Simulation summary

## Ag₂Br₂KLi₂N (#166)
DFT-HSE06 results
effective mass of electrons: 0.31 m₀

## AsGa₂Te (#166)
DFT-PBEsol results
remark: without LO-TO splitting
maximum zone-center phonon frequency (no LO-TO splitting): 174 cm⁻¹

## C₄NbSi₃ (#156)
DFT-r2SCAN results
formation energy: -0.14 eV per atom

## ZnTa2O6 (Imm2)
DD-PBE0 results
calculated Eg^dir: 4.800 eV
experiment: ZnTa2O6 (Pbcn): band gap 4.36 eV

## CdPb₃S₃Se (#160)
r2SCAN+rVV10 results
formation energy: -0.53 eV per atom

## Ag₂Cu₂LaLuZn₆ (#44), +1.6% biaxial (010) strain at constant perpendicular cell length
DFT-PBEsol results
lowest zone-center optical phonon frequency (negative if imaginary): 49.97 cm⁻¹

## ZnCdAl2As2O2 (P21)
DFT-r2SCAN results
orientationally averaged effective hole mass (harmonic average): 0.631 m₀
frequency of the highest optical mode at Γ in the computed cell: 677.3 cm⁻¹
mixing energy relative to ZnAlAsO and CdAlAsO in the Pca21 structure: -3.965 meV/atom

## WPt5 (P-62m), at 4.5 GPa
EAM (force field) results
lowest zone-center optical phonon frequency (negative if imaginary): 59.11 cm⁻¹

## Mg2PdNi (P4/mmm)
AM05 results
V/N: 14.7 A^3/atom

## AlLuMgO₄ (#74), +2% strain along [010], no Poisson relaxation
r2SCAN50 results
calculated bandgap: 8.26 eV

## Cu₄IrRh (#123)
DFT-PBEsol results
basal-plane ρλ: 5.658 10⁻¹⁶ Ω m²
c-axis resistivity scaling figure of merit (ρ0λ): 15.47 10⁻¹⁶ Ω m²
Poisson's ratio (Voigt–Reuss–Hill average): 0.358
isotropic aggregate VP: 4.935 km/s
polycrystalline shear wave velocity: 2.321 km/s
elastic-constant Debye temperature TD: 337.1 K

## Cu3AuZn4 (P4/mmm)
LDA+SOC results
remark: doubtful: it includes the strain energy of another functional's geometry
formation energy: -0.11 eV per atom

## Cu₂PbSe₄Zn (#82), pressurized to 4 GPa
PET-OMat-S (machine-learned potential) results
V/N: 23.1 A^3/atom

## Cd3ZnSe3Te (Pm), -1.6% biaxial strain in the (010) plane
DFT-r2SCAN results
remark: without LO-TO splitting
maximum zone-center phonon frequency (no LO-TO splitting): 216 cm⁻¹

## AlCo (#123)
MS0 results
formation energy: -0.70 eV per atom
experiment: AlCo (CsCl type, Pm-3m): formation enthalpy -26.4 kcal/mol

## AuBaGe₃ (#107)
HSE12 results
V/N: 22.5 A^3/atom

## Ca2AsPS6 (R3), -1% biaxial strain in the (0001) plane
vdW-DF3-opt2 results
V/N: 23.6 A^3/atom

## GdO₂Sc (#166), pressurized to 8 GPa
DFT-HSE06 results
maximum site-projected spin moment: 6.840 Bohr magnetons

## CsGeHgRbSe₄ (#23)
WC results
effective mass of electrons: 0.46 m₀

## CGaOSc (#186)
MS0 results
formation energy: -1.48 eV per atom

## BaCdCu (P-6m2)
PET-OMat-S (machine-learned potential) results
Hill shear modulus: 9.62 GPa
Hill-averaged Young's modulus: 26.23 GPa
single-crystal elastic constant C11: 52.17 GPa
single-crystal elastic constant C12: 36.35 GPa
single-crystal elastic constant C13: 22.34 GPa
single-crystal elastic constant C33: 35.61 GPa

## La2CuGaAl6 (P4mm)
PET-OMat-S (machine-learned potential) results
V/N: 20.3 A^3/atom

## trigonal Se (#152), -1.5% (10-10) biaxial strain
r2SCAN+D3(BJ) results
V/N: 27.0 A^3/atom
experiment: unstrained Se (P3121): volume 27.26 Å³/atom (diffraction)

## Cs₂F₆HgNa (#225), pressurized to 4 GPa
DFT-r2SCAN results
V/N: 16.7 A^3/atom

## Ga₂LaZn (#166)
DFT-r2SCAN results
V/N: 21.7 A^3/atom

## O₅Pr₂S₂Ti₂ (#139)
DFT-r2SCAN results
formation energy: -3.19 eV per atom

## GaHg₂Y₃ (#123)
PET-OMat-S (machine-learned potential) results
lowest zone-center optical phonon frequency (negative if imaginary): 48.63 cm⁻¹

## Ge₅Mo₃Si (#5)
DFT-HSE06 results
calculated bandgap: 0.39 eV

## CrB-type BTa, strained +1.5% in shear between [100] and [010]
MACE-MPA-0 (machine-learned potential) results
remark: without LO-TO splitting
maximum zone-center phonon frequency (no LO-TO splitting): 575 cm⁻¹

## Cd₃MgSeTe₃ (#38)
DFT-HSE06 results
effective mass of electrons: 0.13 m₀

## CuGaNi (#38)
PET-OMat-S (machine-learned potential) results
lowest zone-center optical phonon frequency (negative if imaginary): 59.84 cm⁻¹

## GeMn₂ (#194), strained +1.5% in shear between [0001] and [11-20]
DFT-r2SCAN results
mean distance to the closest neighbouring atom: 2.515 angstrom
shortest bond length from Ge to its first coordination sphere: 2.451 angstrom
longest center-to-vertex distance in the Ge coordination polyhedron: 2.800 angstrom